Simulation summary

Experiment gives AlCl3 (C2/m) a formation enthalpy of -704.3 kJ/mol (298.15 K, evaluated thermochemical table).
Q: What does r2SCAN+rVV10 give for AlCl₃ (#12)?
A: The E$_{form}$ is -1.86 eV atom⁻¹.